First-principles data

In the lab, K1 Ni1 O9 P3 (R3) shows a volume of 14.58 Å³/atom (diffraction). Within DFT-PBE, K1 Ni1 O9 P3 (space group R3) is found to have an atomic volume of 15.2 Å3/atom.
In experiments on unstrained BaZrO3 (Pm-3m), the volume is 14.73 Å³/atom (diffraction). Within rigid-ion Morse (force field), cubic BaZrO3 (space group Pm-3m) (+2.4% uniaxial strain along [001]) is found to have an atomic volume of 15.0 Å3/atom.
Mo1 N2 W1 (space group C2/m) (+1% uniaxial strain parallel to [010]) was studied in MACE-MPA-0 (machine-learned potential), where its atomic volume equals 10.0 Å3/atom.
Cd1 O2 Zn1 (space group P-4m2) ((001)-plane biaxial strain: +2.4%) was studied in DFT-PBEsol, where its atomic volume equals 14.0 Å3/atom.